| Compound | Space group | Case | Theory | Remark | Result | measured |
|---|---|---|---|---|---|---|
| hexagonal CaGePd | P63/mmc | - | r²SCAN | - | atomic volume 21 Å^3/atom | - |
| VMo2S5Se | P3m1 | - | GGA-PBEsol | doubtful: it includes the strain energy of another functional's geometry | formation energy -1.0 eV/atom | - |
| hexagonal BaO3Pd | P63mc | uniaxial [11-20] strain of +2.4% | PBEsol+DMFT | - | largest paramagnetic-state d-shell local moment at long times 0.027 μ_B; maximum instantaneous local moment of a d shell 1.109 μ_B | - |
| tetragonal Ag2Au | I4/mmm | - | r²SCAN | without LO-TO splitting | ω_max(Γ) 151 cm⁻¹ | - |
| orthorhombic I2OSr2 | Ibam | ε_biax = -1% in the (100) plane | GGA-PBEsol | - | ε(0) 10 | - |
| monoclinic Ga2MgSe2Te2 | C2 | - | MACE-MPA-0 (machine-learned potential) | - | formation energy -0.7 eV/atom | - |
| orthorhombic KTe | Pbam | ε_biax = -0.8% in the (001) plane | GGA-PBEsol | without LO-TO splitting | ω_max(Γ) 148 cm⁻¹ | - |
| W2Nb2Si7Ge | I4mm | - | r²SCAN | - | mean density of states in a window of roughly ±0.4 eV centred on EF 0.228 states/eV per atom | - |
| rhombohedral Al3RhS6 | R-3 | uniaxial [0001] strain of +1.6%, laterally clamped | r²SCAN | - | ε(0) 16 | - |
| K2Li2PtO4 | C2/m | +1% uniaxial strain along [001], other dimensions held | r²SCAN | - | calculated band-gap energy 1.7 eV | - |
| monoclinic BeMg3SSeTe2 | Cm | - | r²SCAN | - | ρ 3.545 g/cc; mean nearest-neighbour (NN) spacing 2.461 Å; unit cell dimension a 15.58 Å; lattice parameter b 4.197 Å; lattice parameter c 7.252 Å; angle between the a and c axes of the conventional cell 117.7 deg | - |
| cubic AsB | - | [110], [001] shear strain component = +3.38% | HSE | - | calculated direct band gap 3.666 eV | unstrained AsB (zinc blende, F-43m): smallest direct gap 4.12 eV (300 K, spectroscopic ellipsometry) |
| tetragonal Al2MnPb | I4/mmm | - | PET-OMat-S (machine-learned potential) | - | elastic stiffness c11 83.12 GPa; elastic stiffness c12 71.41 GPa; elastic stiffness c13 31.25 GPa; elastic stiffness c33 87.58 GPa; elastic stiffness c44 -12.25 GPa | - |
| cubic CeO2 | - | -4.5% equibiaxial strain in (110), other strain components zero | GGA-PBEsol | without LO-TO splitting | ω_max(Γ) 522 cm⁻¹ | unstrained CeO2 (cubic fluorite, Fm-3m): highest zone-centre phonon 464 cm⁻¹ (ceramic, 300 K, Raman scattering) |
| monoclinic Ge3SSeSn3Te4 | Cm | - | GGA-PBEsol | - | polycrystalline shear modulus in the Voigt-Reuss-Hill approximation 25.71 GPa; VRH-averaged elastic modulus E 63.51 GPa; Hill-averaged Poisson ratio 0.235; speed of sound (longitudinal, polycrystalline) 3.466 km/s; polycrystalline transverse sound velocity 2.039 km/s; Debye temperature ΘD from the average sound velocity 225.0 K | - |
| tetragonal Cu2STe | P-4m2 | - | SCAN | - | mean density of states in a window of roughly ±0.2 eV centred on EF 0.577 states/eV per atom; average Fermi velocity 4.970 10⁵ m/s | - |